Simulation summary

| crystal | symmetry | system | theory | remark | computed bandgap [eV] | lab value |
|---|---|---|---|---|---|---|
| Ba$_{2}$AgCuS$_{4}$ | C2/m | same cell size and shape as Sr$_{2}$AgCuS$_{4}$ | r²SCAN | doubtful: the gap is so narrow that the bands may be crossed or inverted | 0.1 | - |
| Ba$_{2}$CrVSO$_{5}$ | I4mm | - | PBEsol+SOC | not the ground state; doubtful: the gap is so narrow that the bands may be crossed or inverted | 0.1 | - |
| AgAlSe2 | P42/m | - | vdW-DF3-opt1 | - | 2.2 | AgAlSe2 (chalcopyrite, I-42d): band gap 2.55 eV |
| LaAgAlSi$_{2}$ | I4mm | - | BLYP | - | 0.0 | - |
| SrMg$_{3}$Ge$_{2}$ | Pn$\bar{3}$m | - | B3LYP | - | 0.9 | - |
| HgP$_{2}$ | I4$_{1}$22 | - | r²SCAN | - | 0.0 | - |
| CuGaSe$_{2}$ | P6$_{3}$/mmc | - | WC | doubtful: the gap is so narrow that the bands may be crossed or inverted | 0.0 | CuGaSe2 (chalcopyrite): band gap 1.7 eV (approximate) |
| AlB$_{4}$N$_{5}$ | I$\bar{4}$m2 | biaxially strained by -1.5% in the (001) plane | M06-2X | - | 7.5 | - |
| FrRbLuInI$_{6}$ | F$\bar{4}$3m | - | r²SCAN | - | 2.8 | - |
| Sr$_{2}$InO$_{3}$Cl | P4/nmm | - | r²SCAN | - | 2.9 | - |
| SnGeSi | P$\bar{3}$m1 | - | WC+SOC | - | 0.0 | - |
| Ba4Tl3InBi4 | Cm | on the lattice of Ba4Tl3InSb4 | HSE | - | 0.9 | - |
| HfSnS2Se2 | Cm | -4.5% uniaxial strain along [001], other dimensions held | r²SCAN+D3(BJ) | - | 0.0 | - |
| W$_{2}$SnS$_{3}$Se$_{3}$ | Cm | +1.6% biaxial strain in (001), no Poisson relaxation | r²SCAN50 | - | 2.4 | - |
| CuScO$_{2}$ | C2/m | - | HSE | - | 3.6 | CuScO2 (phase not stated): optical gap 3.3 eV |
| Ge4SSeTe2 | R-3m, no. 166 | - | GGA-PBEsol | doubtful: the gap is so narrow that the bands may be crossed or inverted | 0.1 | - |
| Heusler ZrRu$_{2}$Sn | - | biaxially strained by +1% in the (001) plane | MS-PBEl | - | 0.0 | - |
| Ti3NiPd2Ge3 | Amm2 | +1.5% uniaxial strain along [100] | r²SCAN+SOC | - | 0.0 | - |
| Li3TaSSe3 | R3m | - | HLE16 | - | 2.7 | - |
| TlSrBr3 | R3c | - | HSE | - | 5.0 | - |
| K$_{2}$CdGeS$_{4}$ | C2 | same cell size and shape as K$_{2}$CdSnS$_{4}$ | GGA-PBEsol | - | 2.2 | - |
| OsSi$_{4}$Sb$_{4}$ | P1 | - | GGA-PBEsol | - | 0.8 | - |
| MgCd2ZnS4 | R3m | - | WC | - | 1.5 | - |
| Cu$_{2}$ZnGeTe$_{4}$ | I$\bar{4}$ | uniaxial strain ε = -1% along [100] | GGA-PBEsol | - | 0.0 | - |
| Al$_{4}$Te$_{3}$SeAt$_{4}$ | P1 | under an applied pressure of 2 GPa | DD-PBE0 | - | 1.9 | - |
| HfPt$_{2}$O$_{6}$ | P$\bar{3}$1m | - | mBJ | - | 2.6 | - |
| BAl$_{2}$N$_{3}$ | Imm2 | - | DD-RSH-CAM | - | 5.2 | - |
| Li4Te3S | P1 | - | evGW0@r²SCAN | - | 1.9 | - |
| Cu$_{2}$NiSiS$_{4}$ | I$\bar{4}$2m | - | HSE | not the ground state | 0.0 | - |
| ordered Al$_{0.25}$In$_{0.75}$P | P$\bar{4}$3m | uniaxial strain ε = -1% along [111] | HSE | - | 2.0 | Al0.25In0.75P (alloy, P63mc): band gap 2.05 eV (nanostructure, 300 K, cathodoluminescence) |
| SrGaScS$_{4}$ | P4/nbm | same cell size and shape as SrGaAlS$_{4}$ | r²SCAN+D3(BJ)-ATM+SOC | - | 3.3 | - |
| ordered MoS$_{1.5}$Se$_{0.5}$ | P3m1 | - | HSE06+D3(BJ) | - | 1.3 | MoS1.5Se0.5 (alloy, P63/mmc): optical gap 1.79 eV (1 layer, photoluminescence) |